Calculated properties

PBEsol predicts that LaRhGe₃ (space group I4mm, #107) (+3% biaxial strain in the (110) plane) has a volume of 20.1 Å³/atom.

MACE-MPA-0 (machine-learned potential) gives MnFe2Ni5 (space group C222) (+1% biaxial strain in the (001) plane) a volume of 11.6 Å³/atom.

revPBE predicts that AgCu₂Al (space group F4̄3m, #216) has a volume of 14.5 Å³/atom.

r2SCAN predicts that cubic NaNbO₃ has a volume of 12.3 Å³/atom. In the lab, NaNbO3 (Pm-3m) shows a volume of 12.24 Å³/atom (diffraction).

PBE predicts that MgPr₄Co (space group F4̄3m, #216) has a volume of 29.1 Å³/atom.

PBEsol predicts that ordered Sc₀.₅Ga₀.₅N (space group R3̄m, #166) (+1% biaxial strain in the (10-10) plane) has a volume of 10.5 Å³/atom.

PBE gives Co₃PtGeSi₃ (space group R3, #146) a volume of 12.2 Å³/atom.

PET-OMAD-S (machine-learned potential) predicts that Ba₂HfPbO₆ (space group P4/mmm, #123) (at 8 GPa) has a volume of 14.3 Å³/atom.

AM05 predicts that TiWRu2 (space group P4/mmm) has a volume of 14.2 Å³/atom.

PBE predicts that In₄GaAlN₆ (space group P3m1, #156) has a volume of 14.4 Å³/atom.

PBE predicts that ScTaFe₃Pt₃ (space group P4̄m2, #115) (-1% biaxial strain in the (001) plane) has a volume of 14.6 Å³/atom.

MACE-MPA-0 (machine-learned potential) gives SnGeSi₂O₈ (space group C2, #5) a volume of 16.8 Å³/atom.